First-principles data

formula & space group & case & measured & theory & remark & result \\
\hline
CoAl$_{5}$ & #10 & under biaxial strain of -1% in the (001) plane & - & GGA-PBE & - & density of states within about 0.2 eV of the Fermi level 0.373 states/eV per atom; energy relative to the unstrained cell 1.556 meV/atom; mean in-plane stress, positive in tension -1.679 GPa \\
WC-type vanadium(III) nitride & - & - & - & GGA-PBE & doubtful & density of states within about 0.2 eV of the Fermi level 0.159 states/eV per atom \\
B1 columbium carbide & - & - & shear modulus = 188 GPa (B1, 300 K), Young's modulus = 580 GPa, C11 = 620 GPa (rock salt, single crystal), C12 = 200 GPa (rock salt, single crystal) & PW91 & - & density of states within about 0.2 eV of the Fermi level 0.376 states/eV per atom; mean Fermi velocity 7.934 10⁵ m/s; shear modulus (Hill average) 209.1 GPa; Young's modulus (Hill average) 509.3 GPa; elastic constant C11 659.9 GPa; elastic constant C12 121.5 GPa \\
MgCu$_{3}$O$_{4}$ & #215 & external pressure of 4 GPa & - & vdW-DF-cx & - & density of states within about 0.2 eV of the Fermi level 1.039 states/eV per atom; spin polarisation near the Fermi level -4.99 %; largest spin moment on one atom 0.222 μB \\
TaSiC$_{2}$ & #156 & - & - & TPSS & - & density of states within about 0.2 eV of the Fermi level 0.211 states/eV per atom \\
Zr$_{2}$CN & #166 & (0001)-plane biaxial strain: +1%, cell clamped out of plane & - & rev-vdW-DF2 & - & density of states within about 0.2 eV of the Fermi level 0.258 states/eV per atom; mean Fermi velocity 8.002 10⁵ m/s \\
HfNbO6Pb2 & P4/mmm & - & - & GGA-PBE & - & density of states within about 0.2 eV of the Fermi level 0.374 states/eV per atom \\
Hg$_{2}$In & #139 & - & - & PBE+D3(BJ) & - & density of states within about 0.2 eV of the Fermi level 0.359 states/eV per atom; mean Fermi velocity 12.50 10⁵ m/s \\
NbMo$_{3}$C$_{2}$N$_{2}$ & #6 & under biaxial strain of -0.8% in the (010) plane & - & LDA & - & density of states within about 0.2 eV of the Fermi level 0.248 states/eV per atom; energy relative to the unstrained cell 3.504 meV/atom; mean in-plane stress, positive in tension -6.735 GPa \\
Pb$_{2}$CuZnO$_{4}$ & #123 & at the lattice parameters of Pb$_{2}$CuCdO$_{4}$ & - & GGA-PBE & - & density of states within about 0.2 eV of the Fermi level 0.099 states/eV per atom \\
HfN & Fm-3m & on the lattice of NbN & - & GGA-PBE & - & density of states within about 0.2 eV of the Fermi level 0.283 states/eV per atom; mean Fermi velocity 11.48 10⁵ m/s \\
PbFeO3 & Pm-3m & - & PbFeO3 (charge-ordered orthorhombic perovskite superstructure, Cmcm): ordered moment = 3.8 μB (for Fe, 2 K, neutron powder diffraction) & GGA-PBE & - & density of states within about 0.2 eV of the Fermi level 0.291 states/eV per atom; spin polarisation near the Fermi level -10.76 %; largest spin moment on one atom 2.745 μB \\
Ni3Fe & C2/m & +1% biaxial strain in the (001) plane, other dimensions held & unstrained Ni3Fe (phase not stated): ordered moment = 2.97 μB (for Fe, ordered alloy, order about 0.9 assumed, neutron diffraction) & revPBE & - & density of states within about 0.2 eV of the Fermi level 1.278 states/eV per atom; mean Fermi velocity 2.465 10⁵ m/s; spin polarisation near the Fermi level -74.36 %; largest spin moment on one atom 2.886 μB; energy relative to the unstrained cell 2.413 meV/atom; mean in-plane stress, positive in tension 3.739 GPa \\
cadmium germanium diphosphide & #160 & external pressure of 12 GPa & - & LDA & - & density of states within about 0.2 eV of the Fermi level 0.260 states/eV per atom; mean Fermi velocity 4.260 10⁵ m/s \\
MoSnSe$_{4}$ & #187 & - & - & optB88-vdW & - & density of states within about 0.2 eV of the Fermi level 0.304 states/eV per atom \\
CdGe$_{2}$SnO$_{5}$ & #156 & at the lattice parameters of MgGe$_{2}$SnO$_{5}$ & - & LDA+U & - & density of states within about 0.2 eV of the Fermi level 0.121 states/eV per atom \\
cobalt monoboride & #62 & ε_[010] = -2.4%, uniaxial & - & rSCAN & doubtful & density of states within about 0.2 eV of the Fermi level 0.253 states/eV per atom \\
C11b Hf$_{2}$Cu & - & - & - & PBE+SOC & - & density of states within about 0.2 eV of the Fermi level 0.481 states/eV per atom; mean Fermi velocity 3.968 10⁵ m/s \\
CuZn$_{3}$Sn$_{2}$ & #25 & (100)-plane biaxial strain: +1.5%, cell clamped out of plane & - & GGA-PBEsol & - & density of states within about 0.2 eV of the Fermi level 0.318 states/eV per atom; mean in-plane stress, positive in tension 2.253 GPa \\
ScCrH2 & Pmmm & on the lattice of ScVH2 & - & r²SCAN & - & density of states within about 0.2 eV of the Fermi level 0.342 states/eV per atom; mean Fermi velocity 3.673 10⁵ m/s; spin polarisation near the Fermi level -10.90 %; largest spin moment on one atom 2.123 μB \\
Ag3Cu2NiSn2 & Pmm2 & - & - & GGA-PBEsol & - & density of states within about 0.2 eV of the Fermi level 0.335 states/eV per atom \\
NiFe & #10 & - & Fe0.5Ni0.5 (alloy, Fm-3m): ordered moment = 2.54 μB (single crystal, for Fe, 300 K, disordered, neutron scattering) & vdW-DF-cx & - & density of states within about 0.2 eV of the Fermi level 0.822 states/eV per atom; spin polarisation near the Fermi level -58.63 %; largest spin moment on one atom 2.662 μB \\
Rh$_{2}$ZnGe$_{3}$ & #42 & - & - & AM05 & - & density of states within about 0.2 eV of the Fermi level 0.441 states/eV per atom \\
Si$_{2}$CGe & #115 & ε = -3% along [100], all other strain components zero & - & GGA-PBEsol & - & density of states within about 0.2 eV of the Fermi level 0.185 states/eV per atom \\
TaWCSi & #160 & under biaxial strain of +2% in the (0001) plane & - & GGA-PBE & - & density of states within about 0.2 eV of the Fermi level 0.719 states/eV per atom; mean Fermi velocity 4.052 10⁵ m/s; energy relative to the unstrained cell 7.081 meV/atom; mean in-plane stress, positive in tension 4.003 GPa \\
Ni2In3 & P-3m1 & +1% biaxial strain in the (11-20) plane & - & LDA & - & density of states within about 0.2 eV of the Fermi level 0.321 states/eV per atom; mean in-plane stress, positive in tension 1.992 GPa \\
CuPt & #123 & external pressure of 3 GPa & - & GGA-PBE & doubtful & density of states within about 0.2 eV of the Fermi level 0.884 states/eV per atom \\
fluorite-type cobalt disilicide & #225 & under biaxial strain of +2.4% in the (001) plane & - & r²SCAN & - & density of states within about 0.2 eV of the Fermi level 0.331 states/eV per atom; mean Fermi velocity 7.604 10⁵ m/s; energy relative to the unstrained cell 9.919 meV/atom; mean in-plane stress, positive in tension 5.505 GPa \\
rock-salt LaAs & Fm-3m & +1% uniaxial strain along [111], other dimensions held & - & revPBE+D3(BJ) & doubtful & density of states within about 0.2 eV of the Fermi level 0.112 states/eV per atom \\
CoNiSi$_{2}$ & #31 & - & - & RPBE & - & density of states within about 0.2 eV of the Fermi level 0.355 states/eV per atom \\
MnRhNiSi & F-43m & - & - & r²SCAN & - & density of states within about 0.2 eV of the Fermi level 0.695 states/eV per atom; mean Fermi velocity 4.016 10⁵ m/s; spin polarisation near the Fermi level -44.13 %; largest spin moment on one atom 3.798 μB \\
Pt3Cd & Pm-3m & - & - & GGA-PBE & - & density of states within about 0.2 eV of the Fermi level 1.023 states/eV per atom; mean Fermi velocity 3.846 10⁵ m/s \\